| Compound | Space group | System | Theory | Remark | Result | experimental value |
|---|---|---|---|---|---|---|
| Al<sub>4</sub>AsBi<sub>3</sub> | Pmm2 | - | MACE-MPA-0 (machine-learned potential) | - | volume 30.4 Å³/atom | - |
| Hg3Al3S3IBr2 | P31m | - | GGA-PBEsol | - | incompressibility 16 GPa | - |
| Pt<sub>3</sub>Ni<sub>2</sub>Cd | P4/mmm | - | GGA-PBEsol | - | E<sub>f</sub> -0.13 eV atom⁻¹ | - |
| Au4Mg3In5 | P-43m | - | OFR2 | - | near-Fermi-level density of states (DOS, window half-width ≈ 0.4 eV) 0.366 states/eV per atom | - |
| AuGaTe<sub>2</sub> | I-42d | - | GGA-PBEsol | without LO-TO splitting | highest phonon wavenumber at q = 0 (without LO–TO splitting) 202 cm^-1 | - |
| Hf<sub>3</sub>NbAl<sub>2</sub>C<sub>2</sub> | P3m1 | - | GGA-PBEsol | - | ρ(300 K) 24.0 μΩ cm | - |
| B4NP2As | Pm | - | GGA-PBEsol | without LO-TO splitting | highest phonon wavenumber at q = 0 (without LO–TO splitting) 895 cm^-1 | - |
| Al<sub>3</sub>As<sub>2</sub>Sb | I-4m2 | - | PET-OMAD-S (machine-learned potential) | - | elastic tensor component C<sub>44</sub> 42.77 GPa; Poisson's ratio (Hill) 0.273; Vickers hardness (empirical model) 4.890 GPa; speed of sound (longitudinal, polycrystalline) 5.138 km/s; transverse acoustic velocity v<sub>T</sub> in polycrystalline form 2.873 km/s; Θ<sub>D</sub> (elastic) 326.2 K | - |
| Heusler LuPd<sub>2</sub>Sn | - | sheared by +2.25% between the [001] and [110] axes | GGA-PBEsol | - | frequency of the lowest Γ-point optical mode (negative values denote imaginary frequencies) 73.28 cm^-1; EPC constant λ 0.783; electronic mean free path at T = 300 K 3.958 nm | unstrained LuPd2Sn (Fm-3m): electron–phonon coupling constant = 0.58 (polycrystal, by McMillan's formula, inverted McMillan formula from Tc and the Debye temperature) |
| TiMo<sub>2</sub>Al | Ama2 | - | SCAN | - | near-Fermi-level density of states (DOS, window half-width ≈ 0.2 eV) 0.998 states/eV per atom | - |
| TlYTe<sub>2</sub> | R3m | - | PET-OMat-S (machine-learned potential) | - | G<sub>Hill</sub> 14.66 GPa; Hill-averaged Young's modulus 37.74 GPa; elastic tensor component C<sub>11</sub> 47.46 GPa; elastic tensor component C<sub>12</sub> 18.52 GPa; elastic tensor component C<sub>13</sub> 20.84 GPa; elastic tensor component C<sub>33</sub> 51.40 GPa | - |
| Fr<sub>5</sub>HF<sub>4</sub> | I4/m | - | PET-MAD-S 1.6 (machine-learned potential) | - | E<sub>f</sub> -2.17 eV atom⁻¹ | - |